Simulation summary

Crystal & Space group & Case & Functional & Remark & Result & observed \\
\hline
α-germanium telluride & - & - & DFT-PBEsol & - & C33 56.40 GPa; C44 41.11 GPa; Poisson's ratio (Hill) 0.199; longitudinal sound velocity vl (polycrystalline) 3.731 km s⁻¹; transverse elastic wave velocity in the polycrystal 2.288 km s⁻¹; Debye temperature (elastic) 253.2 K & Poisson's ratio = 0.27 (resonant ultrasound spectroscopy at room temperature), longitudinal speed of sound = 3437 m/s, or 3.437 km/s, transverse speed of sound = 1.74 km/s (polycrystal, 300 K, resonant ultrasound), Debye temperature = 166 K (calorimetric, from liquid-helium-range heat capacity) \\
B3PN2 & Imm2 & - & DFT-PBEsol & - & mass density 3.309 g/cm³; mean nearest-neighbour distance 1.640 Å; lattice constant a 2.773 Å; b 8.397 Å; c 3.940 Å; mean nearest-neighbour (NN) distance of phosphorus for a coordination number of 4 1.883 Å & - \\
cubic GaRh3Y & Pm-3m & - & DFT-PBEsol & - & lowest zone-centre optic mode frequency (negative when imaginary) -120.5 cm⁻¹ & - \\
GeSiO4 & Cmmm & - & DFT-PBEsol & - & volume per atom 8.6 Å³ per atom & - \\
cubic boron arsenide & - & -2.4% (111) biaxial strain & PBE+D2 & - & volume per atom 13.0 Å³ per atom & unstrained BAs (F-43m): volume = 13.63 Å³/atom (diffraction) \\
CsCl-type AgLi & - & +2% (110) biaxial strain & DFT-r2SCAN & - & volume per atom 15.8 Å³ per atom & unstrained AgLi (Pm-3m): volume = 15.90 Å³/atom (diffraction) \\
rock-salt strontium sulfide & Fm-3m & +2.4% (001) biaxial strain & PW91 & doubtful & electron band mass 0.42 m_0 & - \\
B1 hafnium nitride & - & +2.4% (110) biaxial strain & DFT-r2SCAN & - & density of states N(E) averaged over approximately EF ± 0.2 eV 0.299 states/eV per atom; average electron speed at the Fermi level 10.87 10⁵ m/s; Drude ħω_p (rms average over x, y and z) 9.014 eV; directionally averaged resistivity–mean free path product 6.982 10⁻¹⁶ Ω m²; strain energy 21.25 meV atom⁻¹; mean in-plane normal stress in the tension-positive convention 11.81 GPa & HfN (Fm-3m): plasma energy = 7.3 eV (film, 295 K, Drude-Lorentz fit to published optical spectra) \\